Computed values

Crystal  Space group  System  Theory  Remark  Result  expt.
InGaAl2O6  Cm  -  DFT (PBEsol)  -  mean atomic volume 10.9 A^3/atom  -
TiO2  P3221  -  DFT (PBEsol)  -  calculated VBM–CBM gap 3.39 eV  TiO2 (anatase, I41/amd): band gap = 3.2 eV
Ge₃Si₃N₈  P6̄  point defect V_{N}[0] (next to 1 Ge and 2 Si), calculated in a cell of 28 atoms  rVV10  doubtful  net spin magnetisation per cell 0.330 μ_B; largest local spin magnetic moment μ_spin 0.049 μ_B  -
(112̄0)-oriented L11 CoPt surface  R3̄m  film 5.4 angstroms in thickness  MEAM (force field)  -  surface energy σ 2.31 J/m2  -
(110)-oriented Al₂AgTi surface  P4/mmm  film 4.1 angstroms in thickness  DFT (PBEsol)  -  work function φ 4.11 eV  -
AlGa₃O₆  Cm  -  MS2  -  calculated widest band gap in the vicinity of the Fermi level 2.714 eV; calculated HOMO-LUMO energy gap ΔE_HL 2.714 eV  Al0.5Ga1.5O3 (alloy, monoclinic beta, C2/m): band gap = 5.15 eV (film, XPS energy loss onset)
GaMg₂Li  Fm3̄m  point defect Ag_{Li}, substitution level 1/8  DFT-LDA  -  cell length a 6.537 Å; mean dopant–neighbour distance over the 8 closest atoms 2.779 Å; ΔV_atom/V_atom 0.336 %  -
(100)-oriented ZrGeO₄ surface  Cmmm  film 13.1 angstroms in thickness  DFT (PBEsol)  -  average nearest-neighbor distance 1.910 Å; slab thickness between the outermost nuclei 12.68 Å; shortest interatomic distance 1.785 Å  -
ZnTe  F4̄3m  -  PBE0@PBE  -  calculated VBM–CBM gap 2.66 eV  band gap = 2.2 eV (approximate)
1T-HfS₂  -  2D form, 3 ML  GLLB-SC  -  electron effective mass 0.49 m_e  -
CdBeSeTe  P3m1  Bi substituting for Se, 1 in 9  r²SCAN0  doubtful  calculated widest band gap in the vicinity of the Fermi level 1.272 eV; net spin magnetisation per cell 1 μ_B  -
Cs2Pb2Cl3Br3  Amm2  -  DFT (PBE)  -  electron effective mass 0.26 m_e  -
(0001)-oriented Pt₃Mg₂O₈ surface  R3̄m  film 9.7 angstroms in thickness  DFT (PBE)  -  CBM depth below vacuum 5.48 eV  -
Al₂Ga₃As₅  Cm  point defect Fe_{Ga} (site 1 of 3), substitution level 1/9  DFT (PBEsol)  doubtful  substitutional energy 1.88 eV  -
(110)-oriented CdCu₂Zr surface  Fm3̄m  film 4.5 angstroms in thickness  DFT (PBE)  -  work function φ 4.20 eV  -
GaAl₃In₂Y₂O₁₂  R3  -  DFT (PBE)  doubtful: it includes the strain energy of another functional's geometry  E_f -2.49 eV/atom  -